Calculated properties

When the (101) surface of gold silver sulfide (AuAg2S2) (No. 139) (slab thickness = 7.2 Å) is calculated with r²SCAN+SOC, the calculated energy gap is 0.0 eV.
When the (100) surface of potassium gold chloride (KAuCl2) (No. 12) (slab thickness = 4.1 Å) is calculated with WC, the calculated energy gap is 3.8 eV.
When VO2 (P-1) is calculated with DFT (r2SCAN), the calculated energy gap is 0.0 eV. In the lab, VO2 (P-1) shows a band gap of 0.6 eV (infrared micro-reflectance and micro-ellipsometry).
We ran hybrid DFT (HSE06) on the (100) surface of WPtCu intermetallic (No. 129) (slab thickness = 4.1 Å) and found that its calculated energy gap is 0.0 eV.
We ran HISS on rubidium nickel bromide (Rb2NiBr5) (No. 107) and found that its calculated energy gap is 1.1 eV.
We ran PBEsol+DMFT on ScMnSi (P4/nmm) and found that its calculated energy gap is 0.0 eV.
We ran DSH on Rb2SSe2 (No. 36) and found that its calculated energy gap is 2.7 eV.
We ran hybrid DFT (HSE06) on Ba2SeTe(11-20) surface (No. 166) (slab thickness = 9.5 Å) and found that its calculated energy gap is 2.5 eV.